First-principles data

[PBEsol] YNi2B2C (I4/mmm): volume = 10.6 Å³/atom
[PBEsol] Ga2In (No. 227): volume = 20.7 Å³/atom
[PBEsol] Sr2CdO3 (I4/mmm): volume = 15.6 Å³/atom
[HSE06] B2CoNi (No. 38): volume = 7.6 Å³/atom
[PBEsol] ZrTaN (P4/nmm): volume = 14.2 Å³/atom
[r2SCAN] MgTe (No. 160): volume = 33.8 Å³/atom [expt.: MgTe (P63mc): volume 33.00 Å³/atom (diffraction)]
[BEEF-vdW] CaLa3Fe4C4 (I4mm): volume = 16.9 Å³/atom
[PET-MAD-S 1.6 (machine-learned potential)] O12ScWY5 (No. 1): volume = 13.2 Å³/atom
[r2SCAN] AuS2Y (No. 166): volume = 26.7 Å³/atom
[r2SCAN] Cu2O2Sr (No. 141), +0.8% [110] uniaxial strain: volume = 14.6 Å³/atom
[HSE06] HfMo3N4 (No. 139): volume = 10.3 Å³/atom
[r²SCAN+rVV10] YVO4 (Cmcm): volume = 14.6 Å³/atom [expt.: YVO4 (I41/amd): volume 13.28 Å³/atom (diffraction)]
[HSE06+D3] Br2Cl4InTl (No. 1): volume = 30.3 Å³/atom
[rVV10] Al2S3 (No. 12): volume = 22.7 Å³/atom
[LDA] Ga2LaSc (No. 123): volume = 20.9 Å³/atom
[LDA] Al2As2CdO2Zn (No. 4): volume = 17.0 Å³/atom
[r2SCAN] Sn4CdSe5 (I4/m): volume = 26.5 Å³/atom
[HISS] stannite CdCu2SnTe4: volume = 30.1 Å³/atom
[CHGNet 0.3.0 (machine-learned potential)] HgO2Zn (No. 15), (001)-plane biaxial strain: -1.5%: volume = 13.9 Å³/atom
[optPBE-vdW] Au2Cu9Ga (No. 164): volume = 13.5 Å³/atom
[HSE06] AuInSn (No. 131): volume = 24.5 Å³/atom
[r2SCAN] Au3Hf2Mg (No. 123), at a pressure of 7.5 GPa: volume = 17.6 Å³/atom
[rev-vdW-DF2] GeS (No. 156): volume = 23.5 Å³/atom [expt.: GeS (Pnma): volume 20.54 Å³/atom (diffraction)]
[PBEsol] B6MoTi2 (No. 191): volume = 8.4 Å³/atom